Simulation summary

compound & space group & case & expt. & functional & remark & top optical phonon [cm⁻¹] \\
\hline
GeSi3 & Fmm2, no. 42 & - & Si0.75Ge0.25 (diamond-type random alloy, Fd-3m): highest zone-centre phonon 502 cm⁻¹ (film, 300 K, Raman scattering) & PBE & without LO-TO splitting & 491 \\
Sn3SiS4Se4 & P-3m1, no. 164 & - & - & PET-OMAD-S+D3(BJ) (machine-learned potential) & without LO-TO splitting & 458 \\
Cs2LiSbI6 & Fm-3m, no. 225 & (001)-plane biaxial strain: +1.5%, cell clamped out of plane & - & SevenNet-0 (machine-learned potential) & without LO-TO splitting & 157 \\
BaMgFeH6 & F-43m & - & - & PBEsol & without LO-TO splitting & 1695 \\
LaAlO3 & P3m1 & - & - & PBE+D3(BJ) & without LO-TO splitting & 718 \\
SnSi3 & P-4m2, no. 115 & - & - & GFN1-xTB (tight binding) & without LO-TO splitting & 454 \\
beta-LiAg & Pm-3m, no. 221 & ε_[110] = +1%, uniaxial & - & vdW-DF-C09 & without LO-TO splitting & 373 \\
NbWAl10 & R-3 & - & - & PET-OMAD-S (machine-learned potential) & without LO-TO splitting & 386 \\